DFT results

CuF4Na2 (No. 14) by r2SCAN => largest spin moment on one atom 0.765 μB
Br6ScV (No. 162) by rVV10 => largest spin moment on one atom 1.740 μB
O3SnZn (No. 155), Sn-site Bi, 1 in 8 by PBEsol => largest spin moment on one atom 0.141 μB
MgMo2O10P2 (No. 1), neutral P vacancy defect (site 1 of 2), 30-atom cell by PBE (remark: doubtful) => largest spin moment on one atom 0.369 μB
3R-AgCrO2 by LDA+U (remark: not the ground state) => largest spin moment on one atom 2.928 μB
Cl6RhTi (No. 5), 2D sheet, 2 layers by LDA => largest spin moment on one atom 0.389 μB
EuAg3Au2 (Cmmm) by PBE => largest spin moment on one atom 6.777 μB
O3-type CrNaO2 by PBE (remark: not the ground state) => largest spin moment on one atom 2.781 μB
B2 FeV (110) surface, 6.0 Å film by PBEsol (remark: doubtful) => largest spin moment on one atom 0.670 μB
cubic CoSe2 by HSE06 => largest spin moment on one atom 1.262 μB
GdS (Fm-3m), (110) surface, 7.8 Å film by r2SCAN (remark: not the ground state) => largest spin moment on one atom 7.090 μB
MnCoFe4O8 (F-43m) by PBE => largest spin moment on one atom 4.071 μB
ClCrO, 2D sheet by PBEsol+U => largest spin moment on one atom 2.635 μB
VNbO4 (I-4m2), (100) surface, 3.9 Å film by LDA+U => largest spin moment on one atom 1.708 μB
BaH2Se2Ti (No. 25), Se-site Cl (6-fold site), 1 in 8 by PBE => largest spin moment on one atom 0.290 μB
ordered MnHf0.5Ti0.5O3 (No. 146) by PBEsol => largest spin moment on one atom 4.509 μB
Mn6Se5Te (No. 155) by AM05 => largest spin moment on one atom 4.192 μB
VZr2NbO8 (I-4) by r2SCAN => largest spin moment on one atom 1.489 μB
MnBi2Te4 (R-3m), sheet, 1 layer by PBE+D3(BJ) (remark: not the ground state) => largest spin moment on one atom 4.249 μB
Br4Cr4OS3, 2D sheet by LDA => largest spin moment on one atom 2.864 μB, energy of mixing from CrSBr and CrOBr as such sheets 73.34 meV/atom
FeNi (11-20) surface (No. 187), 4.9 Å film by r2SCAN => largest spin moment on one atom 3.129 μB
MnO3Sr (No. 194) by PBEsol (remark: not the ground state) => largest spin moment on one atom 2.678 μB [experimental value: MnO3Sr (Pm-3m): ordered moment = 2.6 μB (for Mn, 77 K, neutron diffraction)]
GeHfO4 (No. 186), O-site H (site 1 of 2), 1 in 24 by PBEsol (remark: doubtful) => largest spin moment on one atom 0.100 μB
double perovskite Ba2O6RuY by PBEsol (remark: doubtful: the moment doesn't fit the electron count, so bands are partly filled on this k-mesh) => largest spin moment on one atom 1.814 μB [experimental value: ordered moment = 2.11 μB (powder, for Ru, 4.2 K, neutron diffraction)]
ordered W0.5Mo0.5SSe (No. 156), S-site Bi (next to 3 W), under +1.5% of biaxial strain in the (0001) plane, 1 in 8 by r2SCAN => largest spin moment on one atom 0.220 μB
Ba2F2Mn2OSe2 (No. 139) by PBEsol => largest spin moment on one atom 3.837 μB
Al2SeS (P-6m2), neutral Al vacancy (next to 1 Al and 3 S), under +1.5% of biaxial strain in the (0001) plane (on the ordered crystal's own axes), 32-atom cell by PBE+D3(BJ) => largest spin moment on one atom 0.068 μB
cubic AlAs, neutral Al antisite on the As site, 54-atom cell by PBE => largest spin moment on one atom 0.190 μB
ClOV (No. 59), 2D sheet, 1 layer by r2SCAN+D3(BJ) => largest spin moment on one atom 1.876 μB
CrPS4 (C2/m), sheet, 1 layer by rev-vdW-DF2 => largest spin moment on one atom 2.777 μB
FFeO4S (No. 15) by PBE0 (remark: not the ground state) => largest spin moment on one atom 4.114 μB [experimental value: ordered moment = 4.32 μB (for Fe, 2 K, neutron powder diffraction)]
NiClI (R3m), sheet, 1 layer by LDA+U => largest spin moment on one atom 1.486 μB